First-principles data

| Formula | Symmetry | experiment | Theory | Theoretical electronic band gap [eV] |
|---|---|---|---|---|
| cubic spinel Zn2GeO4 | Fd-3m | Zn2GeO4 (R-3): band gap = 4.9 eV (300 K) | DD-r²SCANH with spin-orbit coupling | 4.57 |
| HgMgP4Sn2 | I-4 | - | HSEsol | 1.35 |
| zirconium(IV) molybdate (ZrMo2O8) | P-31c | - | an optimally tuned hybrid with spin-orbit coupling | 5.13 |
| IrNiSi | F-43m | - | r2SCAN | 0.00 |
| La2Ga2Se | R-3m | - | r²SCAN+rVV10 | 0.00 |
| Ga2Te5 | I4/m | Ga2Te5 (I4/m): smallest direct gap = 1.36 eV (film, optical absorption corrected for scattering) | an optimally tuned hybrid with spin-orbit coupling | 1.40 |
| tetragonal thallium monoselenide | - | band gap = 0.74 eV | G0W0 with spin-orbit coupling | 0.69 |
| Nb3O6Ti | R-3 | - | G0W0 with spin-orbit coupling | 1.24 |